Q: What does PBE+D3(BJ) give for AlB$_7$N$_8$ in Cm?
A: The atomic volume is 9.2 Å³ per atom.

Q: What does r²SCAN give for TaNbAsP in Imm2 (+1.5% biaxial strain in the (001) plane)?
A: The longest Nb bond length in the first coordination shell is 2.625 Å and the strain perpendicular to the (001) plane is -1.326 %.

Task: estimate the MACE-MPA-0 (machine-learned potential) result for HfTiN in Cmmm (remark: without LO-TO splitting).
Answer: maximum zone-center phonon frequency (no LO-TO splitting) 568 cm⁻¹

Q: What does GW (G0W0 from PBE) give for zincblende BN (-2% biaxial strain in the (001) plane)?
A: The calculated band-gap energy is 5.81 eV.
As measured, unstrained BN (zincblende, F-43m) has a band gap of 6.22 eV.